rutile germanium oxide (space group P42/mnm), Ge-site Pb (Pb(Ge)), 1 in 8 / r2SCAN meta-GGA / length of lattice vector a 4.495 angstrom / cell parameter along the c axis 2.932 angstrom / average nearest-neighbor distance at the 6-coordinate dopant site 2.088 angstrom / relative change in volume per atom 6.104 %
GdAuCu4 (space group F-43m), neutral Cu-on-Au antisite, 24-atom cell / DFT (PBEsol) / density of states within about 0.4 eV of the Fermi energy 0.500 states/eV per atom / spin polarization ratio near the Fermi energy -10.00 % / total magnetization of the cell 28.58 μ_B / maximum spin magnetic moment on a single atom 6.994 μ_B
ordered Cd0.6Hg0.4S0.4Te0.6 (space group R3m), (11-20)-oriented surface, 6.6 Å film / HSE06 hybrid DFT / theoretical Eg 1.9 eV
Ti3In (space group Fm-3m), neutral N at an interstitial site (N(i)), 32-atom cell, Ti-rich / DFT (PBEsol) / formation energy -2.8 eV
Pb7S2Se2Te3 (space group C2/m), neutral Pb-on-S antisite (Pb(S)), 42-atom cell / HISS / theoretical largest Eg near the Fermi energy 0.281 eV / theoretical energy of the lowest unoccupied state relative to the highest occupied state 0.281 eV
Al4Zr2C5 (space group R-3m), C-site N (N(C)) (next to 5 Al), 1 in 15 / HSE06 hybrid DFT / density of states within about 0.4 eV of the Fermi energy 0.065 states/eV per atom
Yb2CoNi3Si4 (space group C222) / TM (remark: doubtful: it includes the strain energy of another functional's geometry) / formation enthalpy -0.8 eV per atom
Cs2MnSnTe4 (space group P-1) / PBE0 / theoretical largest Eg near the Fermi energy 2.313 eV / theoretical energy of the lowest unoccupied state relative to the highest occupied state 2.313 eV / maximum spin magnetic moment on a single atom 4.466 μ_B
LaO2 (space group Amm2) / MACE-MPA-0 (machine-learned potential) / mean atomic volume 16 Å^3/atom
MgSc2SnO6 (space group P-3m1), (10-10)-oriented surface, 5.8 Å film / r²SCAN+D3(BJ)-ATM / E_surf 1.0 J/m^2
Cu2MnGeS4 (space group Pmn21), neutral H interstitial, 32-atom cell / DFT (PBEsol) / total magnetization of the cell 19 μ_B / maximum spin magnetic moment on a single atom 4.026 μ_B
Zr4FeGa (space group P4/mcc), neutral Ga self-interstitial (Ga(i)), 24-atom cell, from the pure elements / DFT (PBEsol) / formation energy 0.3 eV
Hf3Ge2 (space group P4/mbm) / HSE06 hybrid DFT / density of states within about 0.4 eV of the Fermi energy 0.490 states/eV per atom
ordered CdS0.75Te0.25 (space group P-4m2), neutral Te vacancy (V(Te)), 32-atom cell, from the pure elements / DFT-LDA (remark: doubtful: it includes the strain energy of another functional's geometry) / formation energy 2.9 eV
TaIr (space group Pmma) / DFT (PBEsol) / mean atomic volume 16 Å^3/atom; vs observed: volume = 15.47 Å³/atom (diffraction)
Lu2Ir2O7 (space group Fd-3m), O-site S (S(O)) (next to 4 Lu), 1 in 28 / r²SCAN+D3(BJ) / density of states within about 0.4 eV of the Fermi energy 0.406 states/eV per atom